Compound; Symmetry; Case; Method; Remark; Result; lab value
InVCSn; P3m1; pressurized to 0.5 GPa; PBE; -; "unit-cell edge length a 3.465 angstrom; c lattice constant 7.613 angstrom; D_calc 6.219 g/cm3; mean nearest-neighbour distance 2.156 angstrom; shortest bond length from Sn to its first coordination sphere 2.872 angstrom; longest Sn–X distance (X = first-shell neighbor) 2.888 angstrom"; -
CaZn₂P₂; P3̄m1; (112̄0)-plane biaxial strain: +1.5%; HSE06@PBE; -; theoretical VBM–CBM gap 1.48 eV; -
Zr₃CN₂; Immm; [001]–[010] shear strain: +1.2%; PBEsol; -; "DOS within ~0.2 eV of E_F 0.286 states/eV per atom; energy relative to the unstrained structure 0.821 meV per atom; shear stress 1.796 GPa"; -
Co₂GeSi; P2₁; (001)-plane biaxial strain: +1%; PBEsol; -; "energy relative to the unstrained structure 2.399 meV per atom; average in-plane normal stress (+ tensile, − compressive) 3.440 GPa"; -
Sn₄S₇Te; R3m; (0001)-plane biaxial strain: +2%; PBEsol; -; perpendicular strain ε_⊥ along the (0001) normal -1.011 %; -
CsRb₃Cl₂Br₂; I4/mmm; -; PBE; -; average volume per atom 42.4 Å³/atom; -
Hg₂H; P3̄m1; at the lattice parameters of Ag₂H; LDA; -; "mean nearest-neighbour distance 2.110 angstrom; average Hg-site bond length (3 nearest neighbors) 2.110 angstrom"; -
CdMnS₂; R3̄m; -; PBEsol; -; max. atomic spin moment m_s 4.322 μB; -
Ge₃Si₃N₈; Pm; pressurized to 6 GPa; PBE0; -; theoretical VBM–CBM gap 5.86 eV; -
GeC₅; P3m1; -; r²SCAN; -; average volume per atom 7.7 Å³/atom; -
Mn₂SO₆; P4₂/mnm; -; PBE+U; -; max. atomic spin moment m_s 3.850 μB; -
dichromium tritelluride; R3̄; +1.2% strain applied along the [0001] axis; PBEsol; -; "max. atomic spin moment m_s 2.755 μB; energy relative to the unstrained structure 0.437 meV per atom; tension-positive uniaxial stress 0.528 GPa"; unstrained Cr2Te3 (P-31c): ordered moment 2.1 μB (for Cr, neutron diffraction)
YGaInN3; Cm; -; PBEsol; -; theoretical min. direct gap 1.797 eV; -
Ni3S4; Fd-3m; +1.5% uniaxial strain along [111]; r²SCAN; -; "unit-cell edge length a 9.410 angstrom; D_calc 4.853 g/cm3; mean nearest-neighbour distance 2.201 angstrom; shortest bond length from S to its first coordination sphere 2.169 angstrom; longest S–X distance (X = first-shell neighbor) 2.279 angstrom; mean transverse strain ε_trans -0.468 %"; unstrained Ni3S4 (polydymite, Fd-3m): a = 9.457 Å, density 4.828 g/cm³ (calculated from cell constant and ideal composition, X-ray cell)
tantalum(V) oxide; Cmmm; -; mBJ; -; theoretical VBM–CBM gap 3.51 eV; Ta2O5 (phase not stated): band gap 4.0 eV (approximate)
zinc metagermanate; Cm; -; PBE; -; average volume per atom 11.5 Å³/atom; -
Co2Pd; P-3m1; -3% biaxial strain in the (0001) plane; r²SCAN; without LO-TO splitting; highest-frequency Γ mode without LO–TO splitting 289 1/cm; -
Nb₃Co₃SnGeSi₂; Pm; uniaxially strained by +2% along [100], zero transverse strain; rev-vdW-DF2; doubtful: the cells may differ in a second way, such as a distortion that only some of them made, so their differences needn't come from the stated change; DOS within ~0.2 eV of E_F 0.905 states/eV per atom; -
PbHgS₂; P3m1; -; mBJ; -; average electron effective mass 0.31 m_e; -
cubic perovskite potassium tantalum oxide; -; +1.6% equibiaxial strain in (001), other strain components zero; PBEsol; -; "energy relative to the unstrained structure 9.747 meV per atom; average in-plane normal stress (+ tensile, − compressive) 7.727 GPa"; -
CuRu₃Al₂; P3̄m1; -; PET-OMat-S (machine-learned potential); -; bulk modulus B 203 GPa; -
alpha-iron sesquioxide; -; (0001)-plane biaxial strain: +1.5%; MACE-MPA-0 (machine-learned potential); -; average volume per atom 11.1 Å³/atom; unstrained Fe2O3 (R-3c): volume 10.09 Å³/atom (diffraction)
SrPbSn₂O₆; P4/mmm; -; PBE; -; average volume per atom 14.3 Å³/atom; -
silver sulfobromide; R3; -; LDA; without LO-TO splitting; highest-frequency Γ mode without LO–TO splitting 280 1/cm; -